Simulation summary

* orthorhombic ordered In0.8Al0.2P0.2As0.8 (Imm2, No. 44), at 1.5 gigapascals: DD-PBE0 calculated bandgap 0.79 eV
* YAlCO (P63mc): HSE06 calculated bandgap 2.20 eV
* stannite-type Cu2FeGeSe4: HSE06 calculated bandgap 1.07 eV
* Lu4S4TeSe (C2/m): HSE06 calculated bandgap 2.60 eV
* monoclinic MgPb2Se4Sn (P2/m, No. 10): r²SCAN+rVV10+SOC calculated bandgap 0.20 eV
* KAg2PO3S (Cm), on the lattice of KNa2PO3S: M05-2X calculated bandgap 5.51 eV
* Na2BaPtO4 (I-4m2): PBEsol calculated bandgap 0.00 eV
* tetragonal ordered KNa0.5Li0.5Se (P-4m2, No. 115): r²SCAN calculated bandgap 2.96 eV
* tetragonal Ca2ClO3Sc (P4/nmm, No. 129), at the lattice parameters of Sr2ScO3Cl: r²SCAN+D3(BJ)-ATM calculated bandgap 4.42 eV
* trigonal AlGa4InSb6 (P3m1, No. 156), uniaxial strain ε = -4.5% along [11-20]: HSE06 calculated bandgap 0.32 eV
* orthorhombic AsF2S2Sb (Pmn21, No. 31): r²SCAN+D3(BJ) calculated bandgap 1.53 eV
* SrSnSeO6 (P312): PBE0-1/3 calculated bandgap 6.12 eV
* tetragonal Ba3Cu2O5S2Sc2 (I4/mmm, No. 139), uniaxial strain ε = -1.5% along [001]: HSE06 calculated bandgap 2.97 eV; vs experiment: unstrained Ba3Cu2O5S2Sc2 (I4/mmm): band gap = 3.24 eV (powder, diffuse reflectance)
* cubic Al4LuNb (F-43m, No. 216): HSE06 calculated bandgap 0.00 eV
* monoclinic AsLa6P3Se2 (C2, No. 5), under biaxial strain of +2.4% in the (100) plane, other dimensions fixed: HISS+SOC calculated bandgap 0.00 eV
* tetragonal ordered AlP0.4As0.6 (I-4m2, No. 119): PBEsol+D3(BJ) calculated bandgap 1.34 eV
* Mg2Ni3Si Laves phase: revTPSS calculated bandgap 0.00 eV
* post-perovskite MgGeO3 (Cmcm), +2.25% uniaxial strain along [010]: r²SCAN calculated bandgap 3.55 eV; vs experiment: unstrained MgGeO3 (Pbca): optical gap = 5.68 eV (polycrystal, 295 K, diffuse reflectance)
* cubic AgCdH6Rh (F-43m, No. 216): HSE06 calculated bandgap 3.00 eV
* tetragonal Au2Ge2Y (I4/mmm, No. 139), at 3 gigapascals: LDA calculated bandgap 0.00 eV
* trigonal ordered VS1.5Te0.5 (P3m1, No. 156): HSE12s calculated bandgap 0.00 eV
* trigonal AlAs3In2 (P3m1, No. 156): HISS calculated bandgap 1.32 eV
* trigonal GaN3ScY (P3m1, No. 156), +1.5% strain along the [1-100] axis, no transverse cell relaxation: HSE06 calculated bandgap 1.81 eV
* LaScTa2O8 (C2): RS-DDH calculated bandgap 5.79 eV
* orthorhombic BIn4Sb5 (Imm2, No. 44), under biaxial strain of +1% in the (001) plane, other dimensions fixed: HSE03 calculated bandgap 0.00 eV
* orthorhombic indium oxychloride (InOCl) (Pmmn, No. 59): HLE17 calculated bandgap 3.31 eV
* CaCdAsH (P63mc), on the lattice of CaCdPH: GW (G₀W₀@HSE06) calculated bandgap 2.20 eV
* KAuS (Cmcm): evGW0@PBEsol calculated bandgap 3.27 eV
* rhombohedral Hf2IrMn3 (R-3m, No. 166), (11-20) in-plane biaxial strain of -2%: HSEsol (remark: not the ground state) calculated bandgap 0.00 eV
* rhombohedral platinum disulfide (PtS2) (R-3m, No. 166), under biaxial strain of -3.6% in the (0001) plane, other dimensions fixed: evGW0@r²SCAN calculated bandgap 1.06 eV; vs experiment: unstrained PtS2 (P-3m1): band gap = 0.95 eV
* rhombohedral BaI6K2Sn (R3, No. 146): rev-vdW-DF2 calculated bandgap 2.92 eV
* cubic magnesium telluride (MgTe) (Fm-3m, No. 225): HSE06 calculated bandgap 1.03 eV; vs experiment: MgTe (F-43m): band gap = 3.5 eV (quoted in the Experimental column of Table 1)